DFT results

Task: estimate the DFT (r2SCAN) result for TaNbAs2 (Imm2) (+1.6% biaxial strain in the (100) plane).
Answer: atomic volume 17.8 A^3/atom

Q: What does PBE0@PBE give for ZrOSe (F-43m, no. 216) (constrained to the ZrOS lattice)?
A: The calculated energy gap is 2.96 eV.

Q: What does DFT-PBE give for Lu2RhCoC2 (Pmmm, no. 47) (+0.75% (100) biaxial strain)?
A: The calculated energy gap is 0.00 eV.

Task: estimate the MACE-MPA-0+D3(BJ) (machine-learned potential) result for spinel CdIn2O4 (Fd-3m).
Answer: heat of formation -1.67 eV per atom

Task: estimate the DFT-PBEsol result for Mg2SnZnO4 (I4mm) (at 6 GPa).
Answer: atomic volume 11.0 A^3/atom

Task: estimate the r²SCAN+rVV10 result for GaB5N4P2 (P3m1, no. 156).
Answer: average DOS within approximately ±0.4 eV of the Fermi level 0.054 states/eV per atom

Task: estimate the LAK result for SnZrO3 (Pm-3m, no. 221).
Answer: atomic volume 14.7 A^3/atom

Task: estimate the PET-MAD-S 1.6 (machine-learned potential) result for Sn2HfTiO6 (Amm2) (+2.4% uniaxial strain along [001]).
Answer: atomic volume 13.8 A^3/atom

Q: What does DFT (LDA) give for Mo2SSe3 (P-3m1)?
A: The reciprocal of the direction-averaged inverse hole effective mass is 1.026 mₑ.

Task: estimate the PET-OMat-S (machine-learned potential) result for Al2SbBi (Pm, no. 6).
Answer: configurational energy relative to the ordered Pm structure containing 44% unlike pairs -1.085 meV/atom

Q: What does AM05 give for Ga (Fm-3m)?
A: The calculated energy gap is 0.00 eV.
Measurements on Ga (Cmce) find a band gap of 0 eV (a metal, no gap).

Task: estimate the DFT (LDA) result for InGa5P3As3 (P3m1) (at 3 GPa).
Answer: reciprocal of the direction-averaged inverse hole effective mass 0.105 mₑ

Q: What does hybrid DFT (HSE06) give for orthorhombic perovskite BaTiO3?
A: The calculated lowest direct band-gap energy E_dir is 4.404 eV.
Measurements on BaTiO3 (tetragonal, P4mm) find a smallest direct gap of 3.05 eV (single crystal, 298 K, from k^2 extrapolation, optical absorption edge).

Q: What does SevenNet-0 (machine-learned potential) give for LaRuSi (P4/nmm, no. 129) (-1.5% (001) biaxial strain)?
A: The atomic volume is 21.3 A^3/atom.
Measurements on unstrained LaRuSi (P4/nmm) find a volume of 20.92 Å³/atom (diffraction).

Q: What does DFT-PBE give for ζ-Nb2O5 (uniaxial ε_[100] = -1.5%, ε_⊥ = 0) (remark: doubtful)?
A: The reciprocal of the direction-averaged inverse hole effective mass is 3.152 mₑ.

Task: estimate the SevenNet-l3i5 (machine-learned potential) result for TaNbO5 (P2/m, no. 10) (-1.5% uniaxial strain parallel to [010]).
Answer: energy difference ΔE with respect to the unstrained lattice 1.095 meV/atom and stress along the uniaxial loading direction (positive for tension) -1.323 GPa